DFT results

## Ca2In [#62], (001) biaxial strain, ε = -1%
PBEsol results
unit-cell edge length a: 7.013 angstrom
b: 5.258 angstrom
c: 9.886 angstrom
ρ: 3.552 g/cm3
average distance from each atom to its closest neighbor: 3.241 angstrom
shortest bond length from Ca to its first coordination sphere: 3.204 angstrom
expt.: Ca2In (Pnma): a = 7.275, b = 5.371, c = 9.99 Å (diffraction, on the paper's own axes)

## TmTbNi14Ga3 [R3m]
PBE results
unit-cell edge length a: 8.296 angstrom
c: 12.33 angstrom

## PdN6H12O4 [C2/m], +1.2% biaxial strain in the (001) plane
r2SCAN+rVV10 results
unit-cell edge length a: 10.43 angstrom
b: 7.071 angstrom
c: 5.896 angstrom
ρ: 2.222 g/cm3
average distance from each atom to its closest neighbor: 1.120 angstrom
shortest bond length from H to its first coordination sphere: 1.017 angstrom

## Sc2Cr2O7 [#141]
PBE+U results
unit-cell edge length a: 6.890 angstrom
c: 9.752 angstrom

## HfTiW2Mo2 [Imm2], -1% biaxial strain in the (001) plane
PBEsol results
unit-cell edge length a: 5.176 angstrom
b: 5.244 angstrom
c: 7.525 angstrom
ρ: 12.78 g/cm3
average distance from each atom to its closest neighbor: 2.751 angstrom
shortest bond length from W to its first coordination sphere: 2.618 angstrom

## W3MoGe2Si6 [C2/m], -2% biaxial strain in the (100) plane
r²SCAN results
unit-cell edge length a: 8.580 angstrom
b: 3.175 angstrom
c: 12.28 angstrom
ρ: 9.946 g/cm3
average distance from each atom to its closest neighbor: 2.575 angstrom
shortest bond length from Si to its first coordination sphere: 2.558 angstrom

## C15 LaNi2, (111) biaxial strain, ε = +1%
PBE results
unit-cell edge length a: 7.400 angstrom
ρ: 8.405 g/cm3
average distance from each atom to its closest neighbor: 2.742 angstrom
shortest bond length from La to its first coordination sphere: 3.029 angstrom
maximum distance from La to its first-shell neighbors: 3.209 angstrom
relative change in the (111) interplanar spacing: -1.024 %
expt.: unstrained LaNi2 (Fd-3m): a = 7.353 Å (diffraction)

## MoNbS4 [P-6m2], +1.2% biaxial strain in the (0001) plane
PBE+D3(BJ) results
unit-cell edge length a: 3.265 angstrom
c: 11.94 angstrom
ρ: 4.779 g/cm3
average distance from each atom to its closest neighbor: 2.442 angstrom
shortest bond length from S to its first coordination sphere: 2.425 angstrom
maximum distance from S to its first-shell neighbors: 2.459 angstrom

## ordered Sc0.5In0.5N [#166], uniaxially strained by -1.5% along [0001]
PBE results
unit-cell edge length a: 3.282 angstrom
c: 31.31 angstrom
ρ: 6.406 g/cm3
average distance from each atom to its closest neighbor: 2.287 angstrom
shortest bond length from In to its first coordination sphere: 2.329 angstrom
maximum distance from In to its first-shell neighbors: 2.333 angstrom

## Bi4Ti3O12 [C2/m], +1.6% biaxial strain in the (001) plane
PBE results
unit-cell edge length a: 5.637 angstrom
b: 5.536 angstrom
c: 16.80 angstrom
ρ: 7.460 g/cm3
average distance from each atom to its closest neighbor: 2.001 angstrom
shortest bond length from O to its first coordination sphere: 1.787 angstrom
expt.: unstrained Bi4Ti3O12 (phase not stated): density 8.04 g/cm³

## Ag2CuAl [#119]
PBEsol results
unit-cell edge length a: 3.856 angstrom
c: 7.994 angstrom
ρ: 8.555 g/cm3
average distance from each atom to its closest neighbor: 2.727 angstrom

## pyrochlore Y2Mn2O7, ISPIN = 1
PBEsol results
unit-cell edge length a: 9.794 angstrom
ρ: 5.651 g/cm3
average distance from each atom to its closest neighbor: 1.944 angstrom
expt.: Y2Mn2O7 (Fd-3m): a = 9.902 Å (diffraction)